## ScAl3N4 in R3m, +0.75% biaxial strain in the (0001) plane
DFT (r2SCAN) results
static dielectric constant: 9.6
measured: Al0.75Sc0.25N (wurtzite, P63mc): static permittivity = 12.5 (film, along c, impedance spectroscopy)

## Ti4Ni3Cu in Pmmm
PET-OMat-S (machine-learned potential) results
formation energy from the elements: -0.28 eV atom⁻¹